We ran PET-MAD-S 1.6 (machine-learned potential) on ordered CaCd₀.₅Zn₀.₅Se₂ (R3m, No. 160) and found that its volume is 30.4 A^3/atom.

We ran PET-OMat-S (machine-learned potential) on L21 VNi₂Al and found that its volume is 12.1 A^3/atom.

We ran PET-OMat-S+D3(BJ) (machine-learned potential) on Li2MgGeSe4 (I-4) and found that its volume is 23.6 A^3/atom.

As measured, unstrained BAs (F-43m) has a volume of 13.63 Å³/atom (diffraction). When cubic BAs ([110] axis strained uniaxially by +1.6%) is calculated with mBEEF, the volume is 13.8 A^3/atom.